| Compound | Symmetry | Case | measured | Method | Calculated band-gap energy [eV] |
|---|---|---|---|---|---|
| Nb2K4S11 | Pca2_1, #29 | r2SCAN+rVV10 optimized structure | - | DD-r²SCANH with r²SCAN's spin-orbit coupling | 3.0 |
| γ-CsPbI3 | Pnma | on the r2SCAN+rVV10 structure | - | G0W0@r²SCAN, plus r²SCAN's shift by spin-orbit coupling | 2.0 |
| Bi2CdS4 | C2/m | on the r2SCAN+rVV10 structure | - | LC-ωPBE | 6.2 |
| jalpaite CuAg3S2 | - | geometry optimized with r2SCAN | band gap = 1.05 eV (room-temperature tetragonal, powder, 300 K, diffuse reflectance) | HLE17 | 0.7 |